Simulation summary

Q: What does rigid-ion Morse (force field) give for SrAl$_{2}$ZrO$_{6}$ [R32, no. 155] (remark: without LO-TO splitting)?
A: The top zone-centre optical mode is 903 cm-1.

When Si0.75Ge0.25 (diamond-type random alloy, Fd-3m) is measured, the highest zone-centre phonon is 502 cm⁻¹ (film, 300 K, Raman scattering).
Task: estimate the GFN1-xTB (tight binding) result for GeSi$_{3}$ [P-4m2, no. 115] (-3% biaxial strain in the (001) plane) (remark: without LO-TO splitting).
Answer: top zone-centre optical mode 457 cm-1

Task: estimate the r2SCAN result for Ga$_{2}$BSbAs$_{2}$ [P3m1, no. 156] (remark: without LO-TO splitting).
Answer: top zone-centre optical mode 605 cm-1

Task: estimate the PET-OMat-S (machine-learned potential) result for HfPd$_{2}$NiSi$_{4}$ [Pm, no. 6] (remark: without LO-TO splitting).
Answer: top zone-centre optical mode 367 cm-1

Experimentally, unstrained Gd2O3 (Ia-3) has a highest zone-centre phonon of 569 cm⁻¹ (powder, Raman).
Task: estimate the r2SCAN result for hexagonal Gd$_{2}$O$_{3}$ [P-3m1, no. 164] (-3% uniaxial strain along [1-100]) (remark: without LO-TO splitting).
Answer: top zone-centre optical mode 488 cm-1

Task: estimate the PET-MAD-S 1.6 (machine-learned potential) result for Cu3Au-type PaIr$_{3}$ (-1.2% biaxial strain in the (001) plane) (remark: without LO-TO splitting).
Answer: top zone-centre optical mode 167 cm-1

Task: estimate the PBE result for WSi3O8 [C2/m] (remark: without LO-TO splitting).
Answer: top zone-centre optical mode 847 cm-1

Q: What does LDA give for a two-dimensional crystal of MoS$_{2}$ (+1.6% uniaxial strain in its plane, at right angles to a shortest lattice vector, other dimensions held) (remark: without LO-TO splitting)?
A: The top zone-centre optical mode is 475 cm-1.

Q: What does SevenNet-0 (machine-learned potential) give for Li2IrOsO6 [R-3] (remark: without LO-TO splitting)?
A: The top zone-centre optical mode is 669 cm-1.

Task: estimate the SevenNet-0 (machine-learned potential) result for NaThCuS$_{3}$ [Cmcm, no. 63] (remark: without LO-TO splitting).
Answer: top zone-centre optical mode 301 cm-1

Q: What does SevenNet-l3i5 (machine-learned potential) give for AgLiTaNbO$_{6}$ [R3, no. 146] (remark: without LO-TO splitting)?
A: The top zone-centre optical mode is 868 cm-1.

Task: estimate the SevenNet-l3i5 (machine-learned potential) result for CuZnAlAs$_{2}$ [Pmmm, no. 47] (remark: without LO-TO splitting).
Answer: top zone-centre optical mode 260 cm-1

Task: estimate the PET-OMat-S (machine-learned potential) result for InAl$_{3}$ [Cmmm, no. 65] (remark: doubtful: it relaxed to a cell whose proportions differ from the given one's by over 8%; without LO-TO splitting).
Answer: top zone-centre optical mode 245 cm-1

Q: What does PBEsol give for PtAl [P-6m2, no. 187] (remark: without LO-TO splitting)?
A: The top zone-centre optical mode is 322 cm-1.

Q: What does PET-OMAD-S (machine-learned potential) give for Pb$_{6}$SeTe$_{5}$ [C2/m, no. 12] (remark: without LO-TO splitting)?
A: The top zone-centre optical mode is 116 cm-1.

Task: estimate the PBE result for MoC [F-43m, no. 216] (on the lattice of TaC) (remark: without LO-TO splitting).
Answer: top zone-centre optical mode 478 cm-1